{"compound": "Zn3SeTe2", "space_group": "C222", "system": "-1.5% biaxial strain in the (001) plane", "method": "HSE06", "length of lattice vector a [Å]": 4.202, "unit-cell edge length b [Å]": 7.084, "c-axis lattice parameter [Å]": 9.618, "theoretical density [g/cm3]": 6.151, "average nearest-neighbour interatomic distance [Å]": 2.595, "minimum first-shell coordination distance d_min of Zn [Å]": 2.537}
{"compound": "HoNi4C4", "space_group": "P4_2/nmc", "method": "PBE", "length of lattice vector a [Å]": 4.862, "c-axis lattice parameter [Å]": 7.256}
{"compound": "rutile-type TaO2", "system": "-2.4% biaxial strain in the (110) plane", "method": "r2SCAN", "length of lattice vector a [Å]": 4.936, "c-axis lattice parameter [Å]": 2.784, "theoretical density [g/cm3]": 10.43, "average nearest-neighbour interatomic distance [Å]": 1.977, "minimum first-shell coordination distance d_min of O [Å]": 1.949, "distance from oxygen to the furthest atom in its first coordination sphere [Å]": 2.077, "observed": "unstrained TaO2 (tetragonal, P42/mnm): a = 4.709, c = 3.065 Å, density 10 g/cm³ (298 K)"}
{"compound": "NaBiS2", "space_group": "R3m", "system": "R3m order with 40% unlike pairs", "method": "HSE06", "length of lattice vector a [Å]": 4.000, "c-axis lattice parameter [Å]": 21.12, "theoretical density [g/cm3]": 5.040, "average nearest-neighbour interatomic distance [Å]": 2.851}
{"compound": "Ga6AlP6As", "space_group": "R3m", "system": "at 1 GPa", "method": "HSE06", "length of lattice vector a [Å]": 3.870, "c-axis lattice parameter [Å]": 66.36, "theoretical density [g/cm3]": 4.086, "average nearest-neighbour interatomic distance [Å]": 2.363, "minimum first-shell coordination distance d_min of P [Å]": 2.354, "distance from phosphorus to the furthest atom in its first coordination sphere [Å]": 2.366}
{"compound": "Al2B4SbPAs4", "space_group": "Cm", "method": "HSE06", "length of lattice vector a [Å]": 6.297, "unit-cell edge length b [Å]": 10.86, "c-axis lattice parameter [Å]": 6.293, "theoretical density [g/cm3]": 4.542, "average nearest-neighbour interatomic distance [Å]": 2.121, "β (conventional cell) [deg]": 110.9}
{"compound": "NaClF", "space_group": "I4/mmm", "system": "+0.8% biaxial strain in the (110) plane", "method": "HSE06", "length of lattice vector a [Å]": 3.374, "c-axis lattice parameter [Å]": 18.98, "theoretical density [g/cm3]": 2.381, "average nearest-neighbour interatomic distance [Å]": 2.194, "minimum first-shell coordination distance d_min of Na [Å]": 2.297, "distance from sodium to the furthest atom in its first coordination sphere [Å]": 2.403}
{"compound": "α-UH2O4", "system": "+3% biaxial strain in the (100) plane", "method": "r2SCAN", "length of lattice vector a [Å]": 4.178, "unit-cell edge length b [Å]": 10.62, "c-axis lattice parameter [Å]": 7.105, "theoretical density [g/cm3]": 6.405, "out-of-plane strain ε⊥ for the (100) orientation [%]": -1.257, "observed": "UH2O4 (Cmce): a = 4.242, b = 10.302, c = 6.868 Å (single crystal, single-crystal X-ray diffraction, on the paper's own axes); unstrained UH2O4 (α, Cmce): density 6.73 g/cm³"}
{"compound": "W3MoO12", "space_group": "Pmmm", "system": "-0.8% biaxial strain in the (010) plane", "method": "r2SCAN", "length of lattice vector a [Å]": 3.774, "unit-cell edge length b [Å]": 5.414, "c-axis lattice parameter [Å]": 10.67, "theoretical density [g/cm3]": 6.392, "average nearest-neighbour interatomic distance [Å]": 1.893, "minimum first-shell coordination distance d_min of W [Å]": 1.887}
{"compound": "Ag2Ga2SSe3", "space_group": "P1", "system": "P1 order with 67% unlike pairs", "method": "r2SCAN", "length of lattice vector a [Å]": 6.012, "unit-cell edge length b [Å]": 5.876, "c-axis lattice parameter [Å]": 6.848, "theoretical density [g/cm3]": 5.433, "average nearest-neighbour interatomic distance [Å]": 2.399}
{"compound": "Ag2CdSiSTe3", "space_group": "Cm", "system": "Cm order with 67% unlike pairs", "method": "HSE06", "length of lattice vector a [Å]": 8.565, "unit-cell edge length b [Å]": 8.754, "c-axis lattice parameter [Å]": 7.475, "theoretical density [g/cm3]": 5.498, "average nearest-neighbour interatomic distance [Å]": 2.458}
{"compound": "Gd2OS2", "space_group": "P2_1/c", "method": "PBE+U", "length of lattice vector a [Å]": 8.400, "unit-cell edge length b [Å]": 7.033, "c-axis lattice parameter [Å]": 6.968, "β (conventional cell) [deg]": 99.10, "observed": "a = 8.336, b = 6.987, c = 6.923 Å (single crystal, 293 K, single-crystal X-ray diffraction, on the paper's own axes)"}
{"compound": "delta-Pd2Al3", "space_group": "P-3m1", "method": "r2SCAN", "length of lattice vector a [Å]": 4.218, "c-axis lattice parameter [Å]": 5.158, "theoretical density [g/cm3]": 6.138, "average nearest-neighbour interatomic distance [Å]": 2.530, "minimum first-shell coordination distance d_min of Pd [Å]": 2.521, "distance from palladium to the furthest atom in its first coordination sphere [Å]": 2.925, "observed": "a = 4.219, c = 5.161 Å (D5_13), density 6.132 g/cm³ (X-ray)"}
{"compound": "TiRh4Zn2Ge", "space_group": "P4/mmm", "system": "-2% biaxial strain in the (001) plane", "method": "r2SCAN", "length of lattice vector a [Å]": 4.125, "c-axis lattice parameter [Å]": 6.337, "theoretical density [g/cm3]": 10.21, "average nearest-neighbour interatomic distance [Å]": 2.587, "minimum first-shell coordination distance d_min of Ti [Å]": 2.630, "distance from titanium to the furthest atom in its first coordination sphere [Å]": 2.630}
{"compound": "PbSn2HgTe4", "space_group": "P2/m", "method": "r2SCAN", "length of lattice vector a [Å]": 7.778, "unit-cell edge length b [Å]": 4.493, "c-axis lattice parameter [Å]": 7.781, "theoretical density [g/cm3]": 7.513, "average nearest-neighbour interatomic distance [Å]": 3.152}
{"compound": "Nb4TiC3", "space_group": "P6_3/mmc", "method": "r2SCAN", "length of lattice vector a [Å]": 3.132, "c-axis lattice parameter [Å]": 25.05, "theoretical density [g/cm3]": 7.111, "average nearest-neighbour interatomic distance [Å]": 2.302, "minimum first-shell coordination distance d_min of Nb [Å]": 2.171, "distance from niobium to the furthest atom in its first coordination sphere [Å]": 2.244}
{"compound": "YPd2Sn2", "space_group": "I4/mmm", "method": "r2SCAN", "length of lattice vector a [Å]": 4.495, "c-axis lattice parameter [Å]": 10.88, "theoretical density [g/cm3]": 8.145, "average nearest-neighbour interatomic distance [Å]": 2.789}
{"compound": "Ni3Al", "space_group": "Cmmm", "method": "PBEsol", "length of lattice vector a [Å]": 5.112, "c-axis lattice parameter [Å]": 2.689, "theoretical density [g/cm3]": 7.696, "average nearest-neighbour interatomic distance [Å]": 2.446, "observed": "Ni3Al (L12, Pm-3m): density 7.4 g/cm³"}
{"compound": "BaPb3S4", "space_group": "Cmmm", "method": "r2SCAN", "length of lattice vector a [Å]": 8.613, "unit-cell edge length b [Å]": 12.17, "c-axis lattice parameter [Å]": 4.309, "theoretical density [g/cm3]": 6.525, "average nearest-neighbour interatomic distance [Å]": 3.016}
{"compound": "Ga2Al4P3As3", "space_group": "Pm", "system": "-1% biaxial strain in the (001) plane", "method": "r2SCAN", "length of lattice vector a [Å]": 6.752, "unit-cell edge length b [Å]": 3.899, "c-axis lattice parameter [Å]": 9.693, "theoretical density [g/cm3]": 3.678, "average nearest-neighbour interatomic distance [Å]": 2.378, "minimum first-shell coordination distance d_min of Al [Å]": 2.356}
{"compound": "Fe8Sn", "space_group": "I4/mmm", "method": "PBEsol", "length of lattice vector a [Å]": 7.411, "c-axis lattice parameter [Å]": 3.944, "theoretical density [g/cm3]": 8.669, "average nearest-neighbour interatomic distance [Å]": 2.399}
{"compound": "Ni3AgCuAl3", "space_group": "Pmm2", "method": "r2SCAN", "length of lattice vector a [Å]": 2.739, "unit-cell edge length b [Å]": 7.152, "c-axis lattice parameter [Å]": 5.215, "theoretical density [g/cm3]": 6.964, "average nearest-neighbour interatomic distance [Å]": 2.451}
{"compound": "WMo2S2Se2Te2", "space_group": "P3m1", "system": "-1% biaxial strain in the (0001) plane", "method": "r2SCAN+D3(BJ)", "length of lattice vector a [Å]": 3.287, "c-axis lattice parameter [Å]": 20.52, "theoretical density [g/cm3]": 7.377, "average nearest-neighbour interatomic distance [Å]": 2.545, "minimum first-shell coordination distance d_min of Te [Å]": 2.682, "distance from tellurium to the furthest atom in its first coordination sphere [Å]": 2.682}
{"compound": "Pd4AuIn", "space_group": "C2/m", "system": "+1.6% biaxial strain in the (001) plane", "method": "r2SCAN", "length of lattice vector a [Å]": 9.074, "unit-cell edge length b [Å]": 4.013, "c-axis lattice parameter [Å]": 5.702, "theoretical density [g/cm3]": 12.54, "average nearest-neighbour interatomic distance [Å]": 2.821, "minimum first-shell coordination distance d_min of In [Å]": 2.821}